KCoNiIn9 (P-6m2), +2.4% biaxial strain in the (10-10) plane by TPSS (remark: doubtful: the k-mesh, or the interpolation on it, may be too coarse) => density of states within about 0.4 eV of the Fermi level 0.346 states/eV per atom
WMo3S3Se5 (P3m1), +2.4% biaxial strain in the (0001) plane by GFN1-xTB (tight binding) => calculated smallest direct gap 0.640 eV
rhombohedral Zr2Ti2CN3 (R3m) by r²SCAN => formation energy -1.72 eV/atom
monoclinic Hf2ZrSe5Te (Cm), ε_biax = +1.5% in the (100) plane by PBE+D3(BJ) => longest distance from Se to its first shell of neighbours 2.711 Å, strain normal to the (100) plane -1.201 %
trigonal ordered Sn0.5Si0.5C (P3m1) by GGA-PBEsol => density 5.426 g/cm³, mean distance to the nearest neighbour 1.973 Å, lattice constant a 3.320 Å, lattice constant c 10.95 Å, mean distance from the Sn site to its 4 nearest neighbours 2.115 Å
Ta3VSe10 (Cm) by GGA-PBE => volume 30.1 Å³/atom
SiO2 (P213), +1.2% uniaxial strain along [110] by BKS (force field) => volume 14.2 Å³/atom [measured: unstrained SiO2 (P213): volume 15.29 Å³/atom (diffraction)]
trigonal CoZnTe2 (P3m1), ε_biax = -1.5% in the (11-20) plane by GGA-PBE => calculated band gap 0.00 eV